Calculated properties

Formula, Symmetry, System, expt., Theory, Remark, Theoretical electronic band gap [eV]
Nb3Mo5, "Cmmm, no. 65", -, -, HSE, -, 0.0
CoPd7, I4/mmm, -, -, HSE, -, 0.0
Ba2Sr2CuPdO4Se2, "I-4m2, no. 119", -, -, vdW-DF3-opt1, -, 0.0
K2S2O5, "P2_1/m, no. 11", -1.5% biaxial strain in the (001) plane, -, r²SCAN, -, 3.8
K2PtS2, "Cmc2_1, no. 36", at 4 GPa, -, HSE, -, 2.5
Sn2Ge2STeSe2, Pm, -, -, MN15-L, -, 0.9
Pb3P4, "P-43m, no. 215", -, -, r²SCAN, -, 0.2
SrSb2SnO6, R3, +3% uniaxial strain along [0001], -, HSE12, -, 4.7
α-Sr2CrO4, I4/mmm, -, "Sr2CrO4 (I4/mmm): band gap 0.3 eV (film, in-plane optical conductivity)", r²SCAN, -, 0.0
Pb5SSe3Te, I4mm, -1.5% uniaxial strain along [001], -, r²SCAN, -, 0.6
Mg7Ga, "P-6m2, no. 187", -, -, SCAN, -, 0.0
tetragonal yttrium niobate, -, -, YNbO4 (C2/c): optical gap 4.4 eV (luminescence excitation spectrum), HISS, -, 6.4
Sc2Pd2AgAu, "Amm2, no. 38", -, -, MS-PBEl, -, 0.0
Rb4SSe, "P4/mmm, no. 123", "+1% biaxial strain in the (001) plane, other dimensions held", -, WC, -, 1.9
NaBaAgSnTe2S2, "C2, no. 5", -, -, r²SCAN, -, 1.6
W2TiSe4Te2, "P3m1, no. 156", -, -, vdW-DF3-opt2, -, 0.0
MgTaIrZn, "F-43m, no. 216", -, -, HSE, -, 0.3
Ag3PS4, Pmn21, -1% biaxial strain in the (100) plane, "unstrained Ag3PS4 (Pmn21): band gap 2.43 eV (powder, diffuse reflectance)", GGA-PBEsol, -, 1.0
Rb2KPdCl5F, "Cm, no. 8", -, -, PBEsol+DMFT, -, 0.3
NaAgLiSb, "P6_3mc, no. 186", -, -, r²SCAN, doubtful: the gap is so narrow that the bands may be crossed or inverted, 0.1
Sb4O7, "P-1, no. 2", on the lattice of Bi4O7, -, HSE, -, 3.5
Ga2TeSe, "P-6m2, no. 187", "+2.4% uniaxial strain along [11-20], other dimensions held", "GaTe0.5Se0.5 (alloy, monoclinic, C2/m): band gap 1.8 eV (nanostructure, photoluminescence)", DD-r2SCANH+SOC, -, 0.9
Zr3Se4Te2, "P-3m1, no. 164", on the lattice of Sn3Se4Te2, -, HSE, -, 0.3
W2STe3, P-3m1, -, -, rVV10, doubtful: the gap is so narrow that the bands may be crossed or inverted, 0.0